Calculated properties

Experiment gives AgCd (cubic, Pm-3m) a linear thermal expansion coefficient of 20 10⁻⁶/K (298 K). PBEsol, fully quasi-harmonic gives AgCd intermetallic [Pnma] a fully quasi-harmonic average linear thermal expansivity at room temperature using the PBEsol functional of 26.2 ppm/K.
GGA-PBEsol gives LiLuCo2B8 (lithium lutetium cobalt boride) [Amm2] a fully quasi-harmonic average linear thermal expansivity at room temperature using the PBEsol functional of 6.9 ppm/K and a fraction of the positive thermal expansion canceled by negative-Grüneisen modes at room temperature (PBEsol) of 0.0 %.
GGA-PBEsol predicts that La7Ge2As5 [Cmmm] has a fully quasi-harmonic average linear thermal expansivity at room temperature using the PBEsol functional of 10.3 ppm/K, a fraction of the positive thermal expansion canceled by negative-Grüneisen modes at room temperature (PBEsol) of 0.0 % and a mismatch between the PBEsol mean linear thermal expansion coefficient over 300–1000 K and 8 × 10⁻⁶ K⁻¹ of 2.1 ppm/K.
Experiment gives TiH2 (Fm-3m) a linear thermal expansion coefficient of 12.53 10⁻⁶/K (powder, 303 to 673 K, in-situ EXAFS). PBEsol, fully quasi-harmonic gives ε-TiH2 [I4/mmm] a fully quasi-harmonic average linear thermal expansivity at room temperature using the PBEsol functional of 6.6 ppm/K.
PBEsol, fully quasi-harmonic predicts that ScNbN2 (scandium niobium nitride) [P63/mmc] has a fully quasi-harmonic average linear thermal expansivity at room temperature using the PBEsol functional of 5.5 ppm/K.
GGA-PBEsol predicts that YbAg5 intermetallic [F-43m] has a fully quasi-harmonic average linear thermal expansivity at room temperature using the PBEsol functional of 22.1 ppm/K, a fraction of the positive thermal expansion canceled by negative-Grüneisen modes at room temperature (PBEsol) of 0.0 % and a B(0 K)·[αV(300 K)/3]² calculated with PBEsol of 31.7 J/(m³ K²).
GGA-PBEsol gives Pr2MgGe2 [P4/mbm] a fully quasi-harmonic average linear thermal expansivity at room temperature using the PBEsol functional of 12.5 ppm/K, a fraction of the positive thermal expansion canceled by negative-Grüneisen modes at room temperature (PBEsol) of 0.0 % and a PBEsol thermal expansion mismatch with 21 × 10⁻⁶/K (average linear coefficient at room temperature) of 9.1 ppm/K.
PBEsol, fully quasi-harmonic gives AcB2C2 [P4/mbm] a fully quasi-harmonic average linear thermal expansivity at room temperature using the PBEsol functional of 4.8 ppm/K.
GGA-PBEsol predicts that MgPd6BBi [P42/mmc] has a fully quasi-harmonic average linear thermal expansivity at room temperature using the PBEsol functional of 12.8 ppm/K and a fraction of the positive thermal expansion canceled by negative-Grüneisen modes at room temperature (PBEsol) of 0.0 %.
GGA-PBEsol gives SrMgTl2 [Fm-3m] a fully quasi-harmonic average linear thermal expansivity at room temperature using the PBEsol functional of 28.5 ppm/K and a fraction of the positive thermal expansion canceled by negative-Grüneisen modes at room temperature (PBEsol) of 0.0 %.
PBEsol, fully quasi-harmonic predicts that LaTcPO [P4/nmm] has a fully quasi-harmonic average linear thermal expansivity at room temperature using the PBEsol functional of 6.7 ppm/K.
GGA-PBEsol predicts that ScZr2Sn intermetallic [Cmcm] has a fully quasi-harmonic average linear thermal expansivity at room temperature using the PBEsol functional of 10.1 ppm/K and a fraction of the positive thermal expansion canceled by negative-Grüneisen modes at room temperature (PBEsol) of 0.0 %.
GGA-PBEsol predicts that DyIrSi2 (dysprosium iridium silicide) [Cmcm] has a fully quasi-harmonic average linear thermal expansivity at room temperature using the PBEsol functional of 8.0 ppm/K, a fraction of the positive thermal expansion canceled by negative-Grüneisen modes at room temperature (PBEsol) of 1 % and a PBEsol magnitude of the mean linear thermal expansivity at room temperature of 7.7 ppm/K.
PBEsol, fully quasi-harmonic predicts that NdAlSi (neodymium aluminum silicide) [I41md] has a fully quasi-harmonic average linear thermal expansivity at room temperature using the PBEsol functional of 10.1 ppm/K.
GGA-PBEsol predicts that NaPdIn4 intermetallic [Pmma] has a fully quasi-harmonic average linear thermal expansivity at room temperature using the PBEsol functional of 27.3 ppm/K and a fraction of the positive thermal expansion canceled by negative-Grüneisen modes at room temperature (PBEsol) of 0.0 %.
GGA-PBEsol predicts that rock salt LaAs [Fm-3m] has a fully quasi-harmonic average linear thermal expansivity at room temperature using the PBEsol functional of 10.0 ppm/K and a fraction of the positive contribution to thermal expansion canceled by modes with negative Grüneisen parameters at room temperature (PBEsol) of 1 %.